First-principles data

Crystal; Symmetry; System; Functional; Remark; Result; observed
CuAu-type In0.5Ga0.5As; -; vacancy-H pair (V_As–H_i), an ordered alloy, in its lowest form at each charge; HSE06 hybrid DFT; not checked against measurements; "change in formation energy at a hydrostatic volume change of -1.5% (charge +2, Fermi level at the valence band top) 52 meV; change in formation energy at a hydrostatic volume change of +1.5% (charge +2, Fermi level at the valence band top) -57 meV; change in formation energy at -2% biaxial strain in the (001) plane (charge +2, Fermi level at the valence band top) 143 meV; change in formation energy at +2% biaxial strain in the (001) plane (charge +2, Fermi level at the valence band top) -103 meV; change in formation energy at -1% strain under uniaxial stress along [100] of the tetragonal cell in the most favourable orientation (charge +2, Fermi level at the valence band top) 49 meV; change in formation energy at +1% strain under uniaxial stress along [100] of the tetragonal cell in the most favourable orientation (charge +2, Fermi level at the valence band top) -38 meV"; -
non-crystalline InGaZnO4 formed by cooling at 3 kelvin per picosecond; -; "Ga atom (neighbours O at 1.81, 1.85, 1.87 and 1.87 Å; nearest metal Zn at 2.80 Å; 2.29 Å from the defect) at an O vacancy (charge +2; the missing O was bonded to 2 In, 1 Ga and 1 Zn; nearest metals In at 2.0 Å, Zn at 2.1 Å, Ga at 2.3 Å, In at 2.8 Å and In at 2.8 Å)"; LAK on r²SCAN geometries; "such values missed their lab check; a learned potential made the glass; includes a lasting rearrangement of the glass"; "quadrupole coupling C_Q of ⁷¹Ga 16.1 MHz; field-gradient asymmetry η 0.47"; -
adsorbed WF6 + adsorbed Si → adsorbed WF5 + adsorbed SiF on Si-terminated tetragonal WSi2(112); -; -; RPBE//rev-vdW-DF2; DFT didn't follow the whole path; activation barrier from the separately adsorbed reactants 0.99 eV; -
amorphous phase of In-Ga-Zn-O with 5:1:3 cation stoichiometry; -; "H atom (of a hydroxyl; nearest O at 0.985 and 1.72 Å; its O has Zn at 2.04 Å (which has 5 O), In at 2.13 Å (6 O), In at 2.47 Å (4 O)) at interstitial H (charge -1; as a hydroxyl; nearest metals Zn at 2.4 Å, In at 2.5 Å, In at 2.6 Å, In at 2.9 Å and In at 3.1 Å)"; HSE06 on r²SCAN geometries; "such values missed their lab check, which had only other elements; a learned potential made the glass; it may ionize in a larger cell; metals trap two of the electrons, and in HSE06 such forms are almost never as stable as charge +1; includes a lasting rearrangement of the glass"; "quadrupole coupling C_Q of ²H 0.236 MHz; field-gradient asymmetry η 0.07"; -
bare Si(100), with buckled dimers (p(2×2)); -; reaction Hf(NEtMe)4 → Hf(NEtMe)3* + NEtMe* (dissociative adsorption), 1.18 nm² cell; HSE06-D3(BJ)//r²SCAN+rVV10; "r2SCAN+rVV10 missed its lab check on barriers; a higher saddle may lie on the way; a lower path may exist; crowded by its periodic images; other bonds change too; the saddle may be that of another motion"; reverse barrier 1.42 eV; -
Si-CH3-terminated amorphous SiO2 (4.1 groups per nm²); -; MoCl5 adsorbed, 1.45 nm² cell; HSE06-D3(BJ)//r²SCAN+rVV10; "not checked against measurements; one patch of a glass that a learned potential made; the slab may have a lower form"; molecular adsorption energy (negative if bound) -0.75 eV; -
one Cu atom adsorbed on Mo(110) containing 25 at.% Cu in the topmost layer; -; -; GGA-PBEsol; "not checked against measurements; the added element's arrangement is assumed"; "hopping diffusion barrier in the easiest direction 0.417 eV; barrier for exchange with a surface atom 0.974 eV"; -
gaseous BHEt⁻; -; singlet, anion of: ethylhydridoboron; r²SCAN-D4//ωB97X-D3(BJ); a ground state's spin is unsure; electronic energy of the triplet relative to the singlet -0.13 eV; -
P42/nmc-phase HfO2 with 75% Zr on the cation sublattice, dopants filling neighbouring cation planes one by one, the planes normal to the b axis of the polar phase; -; stress-free, Zr24Hf8O64 cell; HSE06 hybrid DFT; the same calculation in r2SCAN+rVV10 missed its lab check; "mean static permittivity (at fixed strain) 57.1; lowest principal static permittivity (at fixed strain) 18.1; middle principal static permittivity (at fixed strain) 75.8; highest principal static permittivity (at fixed strain) 77.4"; -
gas-phase reaction Nb(NtBu)Br3 → Nb(NtBu)Br2 + Br; -; -; r²SCAN-D4//PBE0-D3(BJ); not checked against measurements; bond dissociation enthalpy at 298 K 389.1 kJ/mol; -
2×1 reconstruction of the clean Ge(001) surface; -; "reaction Al (second layer) + Ge (top layer) → Al (top layer) + Ge (second layer) (direct exchange between the top two layers; the two bonded atoms swap places directly, with no adatom or vacancy to help), 2.56 nm² cell"; r²SCAN+rVV10; -; zero-point correction to the reaction energy 0.00 eV; -
amorphous MoO3 surface bearing 4.1 OH groups per square nanometer, a model of the native oxide on Mo metal; -; reaction O-H* + MoO2(acac)2 → O-MoO(OH)(acac)2* (MoO2(acac)2 = bis(acetylacetonato)dioxomolybdenum), 1.46 nm² cell; rev-vdW-DF2//r²SCAN+rVV10; "r2SCAN+rVV10 missed its lab check on barriers; from a constrained structure, not a true saddle; one patch of a glass that a learned potential made"; "activation barrier (from the adsorbed state) 0.69 eV; transition-state energy (relative to the separated reactants) -0.87 eV"; -
C2H6 adsorbed on Si-terminated MnP-type RhSi(011) (axes b < a < c); -; -; rev-vdW-DF2; -; "longest C-H bond length within the adsorbate 1.11 Å; C-C bond length within the adsorbate 1.52 Å"; -
wurtzite Al0.75Sc0.25N with In on 16.7% of the cation sites; -; stress-free, one quasi-random Al28Sc12In8N48 cell, single domain; HSE06 hybrid DFT; not checked against measurements; "elastic constant C11 302 GPa; elastic constant C12 138 GPa; elastic constant C13 123 GPa; elastic constant C33 247 GPa; elastic constant C44 91 GPa"; -
GaHf; Pbcm, no. 57; r2SCAN structure, axes c < b < a; LAK; -; mean Fermi velocity 3.45 ×10⁵ m/s; -
B2 ScRu; Pm-3m; -; RPBE; -; lattice constant a 3.2384 Å; a = 3.203 Å (experimental lattice constant quoted from earlier work)
clean (0001) surface of ruthenium; -; "HfCl4 adsorbed on a full inhibitor layer of trichloro(propyl)silane (bound by Si(nPr)Cl3 → SiC3H7Cl* + 2 Cl*; 1.3 per nm²), 1.57 nm² cell, gas at 10 Pa"; transition-state theory on r²SCAN+rVV10; "not checked against measurements; the inhibitors move aside, over an unknown barrier; with estimated vibrations"; log10 of the equilibrium fractional coverage by the intact molecule, ignoring reactions (250 °C) 0.0; -
perovskite-type BaTiO3 in which tin replaces 2 of the titanium atoms in 8 formula units; -; one quasi-random cell, stress-free, space group Cm, pseudocubic axes a ≤ b ≤ c, single domain at 0 K and fixed strain; r²SCAN+rVV10 with PBEsol's Born charges and ε∞; "this method missed its lab check; the cell is polar, so this may be a frozen ferroelectric's response"; "mean static permittivity 34.3; static permittivity along a 38.6; static permittivity along b 38.6; static permittivity along c 25.7"; -
electron-impact fragmentation of ScCl3(C2H4) gas into the cation ScCl2(C2H4)⁺ and the atomic anion Cl⁻; -; -; B2GP-PLYP-D3(BJ)//ωB97X-D3(BJ); not checked against measurements; thermochemical threshold energy at 0 K 8.16 eV; -
4H-SiC; P63mc; Al on Si's site, 4H polytype, charge 0, spin 1/2, on the hexagonal site of Si, about C1 symmetry, nucleus: C with 4 Si at 1.88 to 1.90 Å, 3.01 Å from the atom with the most spin; PBEsol on HSE06 geometries; "the cell is far too small for this state; sensitive to the k-mesh; rough, as it's sensitive to the k-mesh"; "isotropic ¹³C hyperfine coupling a 2.25 MHz; axial ¹³C hyperfine coupling b (A∥ = a + 2b) 4.20 MHz"; -
amorphous HfO2 with 6.7 OH per nm²; -; reaction O-H* + SiMe3(NMe2) → O-SiMe3* + HNMe2 (SiMe3(NMe2) = (dimethylamino)trimethylsilane), 1.19 nm² cell; optB88-vdW//r²SCAN+rVV10; "not checked against measurements; one patch of a glass that a learned potential made"; reaction energy (from the separated reactants to the adsorbed products) -1.21 eV; -
the reaction Si2Cl6* → SiCl2SiCl3* + Cl* on Si-terminated TaSi2(10-12); -; -; r²SCAN+rVV10//rev-vdW-DF2; the same calculation in rev-vdW-DF2 missed its lab check; "activation barrier from the adsorbed reactant 0.42 eV; energy of the transition state relative to the gas-phase reactant -0.12 eV"; -
the aqueous equilibrium [Ce(OH)3(H2O)4]⁺ ⇌ [Ce(OH)4(H2O)2] + H2O + H⁺; -; -; ωB97M-V/C-PCM//B3LYP-D4 with no outer waters and a literature proton hydration energy; the same calculation in ωB97M-V/SMD missed its lab check; pKa at 25 °C 3.5; -
one Nb atom on unsupported monolayer h-BN with one missing B atom; -; where it lands; r²SCAN+rVV10; this method missed its lab check; distance from the sheet's mid-plane 1.37 Å; -